Simulation summary

In5GaP5As [Pmm2, orthorhombic], with the lattice vectors of In5GaP5Sb / HSE06 / calculated smallest direct gap: 0.995 eV
RbK2InCl4 [P2/m, monoclinic] / HISS / calculated smallest direct gap: 4.694 eV
chalcostibite CuSbS2 [Pnma] / HSE06 / calculated smallest direct gap: 1.615 eV; vs experimental value: smallest direct gap = 1.41 eV (orthorhombic chalcostibite, powder, UV-VIS-NIR diffuse reflectance)
NaInO2 [R-3m] / LDA / calculated smallest direct gap: 2.066 eV; vs experimental value: band gap = 3.9 eV (rhombohedral delafossite, powder, diffuse reflectance spectroscopy)
MgZnO2 [P-4m2] / HSE06 / calculated smallest direct gap: 3.551 eV; vs experimental value: MgZnO2 (alloy, P63mc): band gap = 4.5 eV (film)
InSnS3 [P-31m, trigonal], with the lattice vectors of InGeS3 / HSE06+D3(BJ) / calculated smallest direct gap: 1.996 eV
CaMg3Se4 [Cm, monoclinic], -3.6% [010] uniaxial strain, lateral dimensions fixed / HSE06 / calculated smallest direct gap: 3.654 eV
AsAt3 [R-3, rhombohedral] / HSE06+D3 / calculated smallest direct gap: 2.407 eV
Al2SiSe [I-42d, tetragonal] / DD-RSH-CAM / calculated smallest direct gap: 1.966 eV
Ge2Sn4Se5Te [P3m1] / r2SCAN / calculated smallest direct gap: 0.394 eV
KNa4CuO2Se [P4/mmm, tetragonal] / LDA / calculated smallest direct gap: 1.874 eV
In2GaAl2Sb5 [Imm2, orthorhombic] / mTASK / calculated smallest direct gap: 1.178 eV